{"formula": "PdAlO₂", "sg": "R3̄m, rhombohedral", "xc": "mBEEF", "N(E) within ~0.2 eV of EF [states/eV per atom]": 0.102}
{"formula": "Cu₇Si", "sg": "Fm3̄m, cubic", "case": "uniaxially strained by +1% along [110]", "xc": "HSE06 hybrid DFT", "lowest zone-centre optic mode frequency (negative when imaginary) [cm^-1]": 76.86}
{"formula": "InGa₂Al₂As₅", "sg": "I4̄m2, tetragonal", "xc": "GFN1-xTB (tight binding)", "B0 [GPa]": 61}
{"formula": "In2Al2SbAs3", "sg": "P-4m2", "case": "-0.75% uniaxial strain along [001]", "xc": "HSE06 hybrid DFT", "lowest zone-centre optic mode frequency (negative when imaginary) [cm^-1]": 41.60}
{"formula": "K2LiSb", "sg": "R3m", "xc": "DFT (PBEsol)", "remark": "doubtful: two programs disagree under PBEsol", "volume per atom [A^3/atom]": 32.2}
{"formula": "MgTl2Se4", "sg": "R-3m", "xc": "r2SCAN+rVV10", "calculated electronic band gap [eV]": 0.17}
{"formula": "Ag₂HgGeS₄", "sg": "I4̄2m, tetragonal", "xc": "BLYP+D3(BJ)", "calculated smallest valence-to-conduction band gap at the same k-point [eV]": 0.193}
{"formula": "ScPd₂Al₃", "sg": "P6/mmm, hexagonal", "xc": "HSE06 hybrid DFT", "N(E) within ~0.2 eV of EF [states/eV per atom]": 0.366}
{"formula": "ZrTa3C4", "sg": "Cmmm", "xc": "DFT (PBEsol)", "electron-phonon coupling strength λ": 0.619, "mean free path le of conduction electrons at 300 K [nm]": 5.593}
{"formula": "Zn4SSe3", "sg": "I-42m", "case": "+2% uniaxial strain along [001]", "xc": "DFT-LDA", "volume per atom [A^3/atom]": 21.5}
{"formula": "BaCoCuP₂", "sg": "I4̄m2, tetragonal", "xc": "DFT (PBEsol)", "elastic constant C33 [GPa]": 107.8, "elastic constant C44 [GPa]": 51.73, "Poisson's ratio νH in the Hill approximation": 0.282, "polycrystalline longitudinal elastic wave velocity vl [km/s]": 4.793, "isotropic aggregate VS [km/s]": 2.640, "Debye temperature ΘD from the average sound velocity [K]": 334.9}
{"formula": "MgCd₂Zn₂S₅", "sg": "Imm2, orthorhombic", "case": "biaxially strained by -0.5% in the (001) plane", "xc": "HSE06 hybrid DFT", "calculated smallest valence-to-conduction band gap at the same k-point [eV]": 2.752, "strain energy Es [meV per atom]": 0.234, "direction-averaged in-plane stress σip (positive for tension) [GPa]": -0.336}
{"formula": "CsK3H4", "sg": "I4/mmm", "xc": "r2SCAN+D3(BJ)", "volume per atom [A^3/atom]": 24.8}
{"formula": "Mg4SSeTe2", "sg": "Amm2", "xc": "DFT (PBEsol)", "Debye temperature ΘD from the average sound velocity [K]": 219.9}
{"formula": "ordered Sc₀.₇₅In₀.₂₅N", "sg": "P4/mmm, tetragonal", "case": "uniaxially strained by +1% along [001]", "xc": "DFT-LDA", "volume per atom [A^3/atom]": 11.4}
{"formula": "ZrAuZn₄", "sg": "P6/mmm, hexagonal", "case": "biaxially strained by +0.8% in the (112̄0) plane", "xc": "PET-MAD-S 1.6 (machine-learned potential)", "lowest zone-centre optic mode frequency (negative when imaginary) [cm^-1]": 66.29}
{"formula": "GdSnN", "sg": "P4/nmm, tetragonal", "case": "under 1 GPa pressure", "xc": "HSEsol", "magnetization M [μB per atom]": 2.19}
{"formula": "Rb₂MoCl₄Br₂", "sg": "I4/mmm, tetragonal", "xc": "HSE06 hybrid DFT", "magnetization M [μB per atom]": 0.22}
{"formula": "WMoRhAg", "sg": "Pmmm, orthorhombic", "xc": "DFT (PBEsol)", "enthalpy of formation [eV atom⁻¹]": 0.29}
{"formula": "Mn₂Ge", "sg": "P6₃/mmc, hexagonal", "case": "biaxially strained by -0.5% in the (0001) plane", "xc": "r2SCAN meta-GGA", "(0001) out-of-plane strain [%]": 0.108}
{"formula": "MgHg₇SSe₇", "sg": "P3m1, trigonal", "xc": "DFT-LDA", "remark": "doubtful: it includes the strain energy of another functional's geometry", "enthalpy of formation [eV atom⁻¹]": -0.31}
{"formula": "CuAuSn", "sg": "F4̄3m, cubic", "xc": "r2SCAN meta-GGA", "elastic constant C44 [GPa]": 19.65, "Poisson's ratio νH in the Hill approximation": 0.415, "polycrystalline longitudinal elastic wave velocity vl [km/s]": 3.351, "isotropic aggregate VS [km/s]": 1.279, "Debye temperature ΘD from the average sound velocity [K]": 161.8}
{"formula": "MoPt₂", "sg": "Immm, orthorhombic", "case": "uniaxially strained by -2% along [010]", "experiment": "unstrained MoPt2 (Immm): volume = 15.06 Å³/atom (diffraction)", "xc": "OFR2", "volume per atom [A^3/atom]": 14.9}
{"formula": "hexagonal MoTe₂", "experiment": "smallest direct gap = 1.03 eV (room-temperature photoluminescence)", "xc": "DFT-LDA", "calculated smallest valence-to-conduction band gap at the same k-point [eV]": 1.099}
{"formula": "SrScF₅", "sg": "P1̄, triclinic", "case": "lattice parameters set to SrAuF₅ values", "xc": "HLE17", "calculated electronic band gap [eV]": 4.65}
{"formula": "ZrWMo₂", "sg": "Fm3̄m, cubic", "xc": "r2SCAN meta-GGA", "electron-phonon coupling strength λ": 0.384, "mean free path le of conduction electrons at 300 K [nm]": 9.433}
{"formula": "B2 RuAl", "case": "[001]–[110] shear strain: +3%", "xc": "r2SCAN meta-GGA", "N(E) within ~0.2 eV of EF [states/eV per atom]": 0.759, "average Fermi velocity [10⁵ m/s]": 5.786, "strain energy Es [meV per atom]": 5.024, "σ_shear [GPa]": 4.072}
{"formula": "MgYAu₂Cd₂", "sg": "P3̄m1, trigonal", "case": "biaxially strained by +1.5% in the (0001) plane", "xc": "HSE12", "calculated electronic band gap [eV]": 0.00}
{"formula": "ordered Mg₀.₂Cd₀.₈Te", "sg": "I4̄m2, tetragonal", "case": "-3% biaxial strain parallel to (001), zero out-of-plane strain", "xc": "PET-OMat-S (machine-learned potential)", "strain energy Es [meV per atom]": 16.17, "direction-averaged in-plane stress σip (positive for tension) [GPa]": -2.560}
{"formula": "HfZrN₂O", "sg": "I4mm, tetragonal", "case": "under 9 GPa pressure", "xc": "r2SCAN meta-GGA", "ΔV/V [%]": -4.957}
{"formula": "SrPd₂Al", "sg": "Pmmn, orthorhombic", "xc": "r2SCAN meta-GGA", "N(E) within ~0.2 eV of EF [states/eV per atom]": 0.342}
{"formula": "Y₃PdAg₂", "sg": "P3̄m1, trigonal", "case": "lattice parameters set to Y₃PdZn₂ values", "xc": "PET-OMAD-S (machine-learned potential)", "remark": "without LO-TO splitting", "maximum zone-center phonon frequency (no LO-TO splitting) [cm^-1]": 166}